trigonal barium disilicide, -0.75% biaxial strain in the (11-20) plane
functional: PET-OMat-S (machine-learned potential)
energy relative to the unstrained cell: 0.833 meV/atom
mean in-plane stress, positive in tension: -0.679 GPa

C22H12N2O2S [P-1]
functional: SCC-DFTB+LJ (tight binding)
theoretical smallest direct gap: 1.610 eV

Ta3Mn2Pd [P4/mmm]
functional: HSE06
remark: doubtful: it includes the strain energy of another functional's geometry
formation energy: 0.22 eV/atom

Ta8Sn [I4/mmm]
functional: PET-OMat-S (machine-learned potential)
bulk modulus: 169 GPa

MoFeGaC [P-3m1]
functional: r²SCAN
formation energy: -0.01 eV/atom

L12-ordered Fe3Pt, spins up-up-down
functional: PBEsol+SOC
magnetic moment: 0.87 μB/atom
observed: Fe0.75Pt0.25 (Pm-3m): saturation moment per atom = 2.15 μB

Ni6AlTe2 [I4mm]
functional: HSE06
theoretical band gap: 0.00 eV

Fe7Ni [P2/m]
functional: r²SCAN
density of states within about 0.2 eV of the Fermi level: 0.523 states/eV per atom
spin polarisation near the Fermi level: -51.76 %
largest spin moment on one atom: 2.724 μB

Mg2In2S3Te2 [P-3m1]
functional: r²SCAN+D3(BJ)
electron effective mass: 0.32 m_e

orthorhombic mercuric oxide, -0.75% uniaxial strain along [100]
functional: rev-vdW-DF2
remark: without LO-TO splitting
highest zone-center phonon: 548 cm-1

SrB2S4 [R-3]
functional: HSE06
theoretical smallest direct gap: 4.028 eV

Hg2GeTe4 [I-4], -1% biaxial strain in the (100) plane
functional: GGA-PBEsol
theoretical smallest direct gap: 0.185 eV
observed: unstrained Hg2GeTe4 (I-4): band gap = 0.4 eV (polycrystal, Goldsmid-Sharp estimate from the measured Seebeck maximum)

HfNbN [P4/nmm]
functional: HSE06
density of states within about 0.2 eV of the Fermi level: 0.381 states/eV per atom
shear modulus (Hill average): 129.6 GPa
Young's modulus (Hill average): 326.4 GPa
elastic constant C11: 368.5 GPa
elastic constant C12: 122.7 GPa
elastic constant C13: 157.3 GPa

TaMo2Se2Te4 [P3m1]
functional: vdW-DF-cx
volume: 24.7 Å³/atom

Cs2AgCuBr6 [I4/mmm], +1% biaxial strain in the (001) plane
functional: r²SCAN
volume: 32.5 Å³/atom

CClN [Pmmn]
functional: AFQMC
cohesive energy: 4.254 eV/atom

EuPt4Ag [F-43m]
functional: GGA-PBEsol
remark: not the ground state
magnetic moment: 1.10 μB/atom

Rh5GaP [P4/mmm]
functional: r²SCAN
volume: 13.9 Å³/atom

NiGeO3 [R32], R32 order with 75% unlike pairs
functional: r²SCAN
magnetic moment: 0.40 μB/atom

brookite (titanium dioxide), +1.5% biaxial strain in the (001) plane, other dimensions held
functional: GFN1-xTB (tight binding)
theoretical smallest direct gap: 2.108 eV
observed: unstrained TiO2 (brookite, Pbca): band gap = 3.2 eV (approximate)

Pb3STe2 [P3m1]
functional: GGA-PBEsol
density: 6.535 g/cm³
mean distance to the nearest neighbour: 2.998 Å
lattice constant a: 5.329 Å
lattice constant c: 18.78 Å
mean distance from the Pb site to its 4 nearest neighbours: 3.065 Å

Cr6SnP [Pm-3]
functional: SevenNet-l3i5 (machine-learned potential)
lowest optical phonon at the zone centre (negative if imaginary): 163.3 cm⁻¹

CaPbTe2 [P4/mmm]
functional: r²SCAN
onset of strong absorption (10 per μm): 1.748 eV
reflectance at 589 nm: 52.68 %
refractive index at 589 nm: 5.506
extinction coefficient at 589 nm: 2.053
refractive index at 193 nm: 1.183
extinction coefficient at 193 nm: 2.032

GeC2N4 [Pn-3m]
functional: MACE-MPA-0 (machine-learned potential)
volume: 24.2 Å³/atom